Calculated properties

Formula  Symmetry  Case  Theory  Result  experiment
ScYAl2N4  Cmmm  under an applied pressure of 6 GPa  PBEsol  computed smallest direct gap 0.598 eV  -
lanthanum gadolinium oxide (LaGdO3)  P2/c  -  PBEsol  hole mass (harmonic mean over directions) 2.277 m_e; shear modulus (Hill average) 45.81 GPa; Young's modulus (Hill average) 123.3 GPa; largest spin moment on one atom 6.841 μB; Poisson's ratio (Hill average) 0.345; longitudinal speed of sound in a polycrystal 5.025 km/s  -
Fe3PO7  R3m  lattice parameters set to Ni3PO7 values  r2SCAN  largest spin moment on one atom 4.158 μB  unstrained Fe3PO7 (rhombohedral, non-centrosymmetric, R3m): ordered moment = 4.3 μB (powder, for Fe)
Cu2ZnTiS2Se2  Ama2  -  r2SCAN  volume 20.3 Å³/atom  -
Cd2Al2S2Se3  P-3m1  lattice parameters set to Mg2Al2S2Se3 values  AK13  computed band gap 1.56 eV  -
CsGeSbBr6  P312  -  GW (G₀W₀@r2SCAN)  computed smallest direct gap 4.388 eV  -
Pt2PdFe9  P4/mmm  -  EAM (force field)  elastic constant C44 85.59 GPa; Poisson's ratio (Hill average) 0.398; longitudinal speed of sound in a polycrystal 4.136 km/s; transverse speed of sound in a polycrystal 1.706 km/s; elastic Debye temperature 249.8 K  -
Fe9Al2Ga  C2/c  -  r2SCAN  density of states within about 0.4 eV of the Fermi level 0.756 states/eV per atom; spin polarisation near the Fermi level -52.54 %; largest spin moment on one atom 2.504 μB  -
SrCaFeSnO6  F-43m  -  BEEF-vdW  reflectance at 589 nm 36.40 %; refractive index at 589 nm 1.718; extinction coefficient at 589 nm 1.848; refractive index at 193 nm 1.942; extinction coefficient at 193 nm 1.067  -
C14H24Sn2  C2/m  on the lattice of C14H24Ge2  HSE06+D3  mean distance to the nearest neighbour 1.143 Å; mean distance from the Sn site to its 4 nearest neighbours 2.117 Å  -
stannite-type copper manganese tin sulfide  -  -  r2SCAN  density of states within about 0.2 eV of the Fermi level 0.055 states/eV per atom; spin polarisation near the Fermi level 34.74 %; largest spin moment on one atom 4.125 μB  ordered moment = 4.28 μB (single crystal, for Mn, 2 K, single-crystal neutron diffraction)
Ti3AlTe6  R-3  -  r2SCAN  density of states within about 0.2 eV of the Fermi level 0.838 states/eV per atom  -